Calculated properties

antifluorite Na2Se by MACE-MPA-0 (machine-learned potential) => volume 26.7 Å³/atom; vs measured: volume = 26.31 Å³/atom (diffraction)
Sr2ZrPbO6 (P4/mmm, tetragonal) by DFT (LDA) => volume 14.3 Å³/atom
EuGa2Al2 (I4/mmm, tetragonal) by SevenNet-0 (machine-learned potential) => volume 20.4 Å³/atom
NbW3AlN5 (P3m1) by PW91 => volume 10.3 Å³/atom
Sc7InN8 (P2/m, monoclinic) by PET-OMAD-S (machine-learned potential) => volume 11.3 Å³/atom
ZnCdTe2 (P-4m2, tetragonal) by PBE+D3(BJ) => volume 31.3 Å³/atom
YNi2B2C (I4/mmm, tetragonal), (110) in-plane biaxial strain of -1.5% by MACE-MPA-0 (machine-learned potential) => volume 10.6 Å³/atom
Ga2Al2N3P (P3m1, trigonal) by DFT-PBE => volume 13.2 Å³/atom
GaSbPAs (R3m, rhombohedral) by MACE-MPA-0 (machine-learned potential) => volume 28.1 Å³/atom
Mg5ZnO6 (C2/m), -2.4% uniaxial strain along [100] by DFT-PBEsol => volume 9.3 Å³/atom
Mo3ReS8 (Imm2, orthorhombic), (001) in-plane biaxial strain of -1% by DFT (LDA) => volume 16.4 Å³/atom
Zr3Sn (Fm-3m, cubic), +1.5% strain applied along the [111] axis by DFT-PBE => volume 22.5 Å³/atom; vs measured: unstrained Zr3Sn (Pm-3n): volume = 22.31 Å³/atom (diffraction)
GeSi3 (Cm, monoclinic), -0.5% strain applied along the [100] axis by SevenNet-l3i5 (machine-learned potential) => volume 21.1 Å³/atom
CrVP2 (P-3m1, trigonal) by DFT-PBEsol => volume 12.4 Å³/atom
NbMo2S3Se3 (P3m1), +1.5% biaxial strain in the (0001) plane by r²SCAN+D3(BJ) => volume 19.9 Å³/atom
BaPbO2 (R-3m, rhombohedral) by AM05 => volume 24.6 Å³/atom
Ba3GeO5 (I4/mcm) by rigid-ion Morse (force field) => volume 17.6 Å³/atom
HfZrCN (P3m1), +2.4% uniaxial strain along [1-100] by PET-OMat-S (machine-learned potential) => volume 12.6 Å³/atom
modified spinel Mg2SiO4, -0.5% strain applied along the [001] axis by DFT-PBEsol => volume 9.6 Å³/atom; vs measured: unstrained Mg2SiO4 (Imma): volume = 9.61 Å³/atom (diffraction)
PtNi2CoAl2 (P4mm, tetragonal) by DFT-PBE => volume 12.4 Å³/atom
Hf3Ti2Ga3 (P63/mcm, hexagonal), (0001) in-plane biaxial strain of +1.6% by PET-OMat-S (machine-learned potential) => volume 18.7 Å³/atom
Pt3IrSi4 (Cm, monoclinic) by DFT-PBEsol => volume 14.6 Å³/atom
Fe3AlB (Pm-3m, cubic) by PET-OMat-S (machine-learned potential) => volume 11.0 Å³/atom
Hf4AuCuAl6 (C2/m, monoclinic), (001) in-plane biaxial strain of +0.5% by PET-OMat-S (machine-learned potential) => volume 17.2 Å³/atom
Na4BrCl3 (Pm-3m, cubic), (001) in-plane biaxial strain of +4.5% by DFT-PBEsol => volume 24.6 Å³/atom
MgSnO2 (P21/m, monoclinic) by revPBE+D3(BJ) => volume 15.3 Å³/atom
ScN (Fm-3m), at 16 GPa by PET-OMat-S (machine-learned potential) => volume 10.7 Å³/atom; vs measured: ScN (Fm-3m) at ambient pressure: volume = 10.94 Å³/atom (diffraction)
WC-type VN by DFT-PBE => volume 8.6 Å³/atom; vs measured: VN (Fm-3m): volume = 8.77 Å³/atom (diffraction)
TaNbAs2 (R-3m, rhombohedral) by DFT-PBEsol => volume 17.7 Å³/atom
Li2HgSn (F-43m, cubic) by DFT-PBEsol => volume 18.9 Å³/atom
GeBi2S2Te2 (I-4m2, tetragonal), P = 8 GPa by PET-MAD-S 1.6 (machine-learned potential) => volume 25.0 Å³/atom
HfZrO4 (P-4m2, tetragonal) by PET-OMat-S (machine-learned potential) => volume 11.4 Å³/atom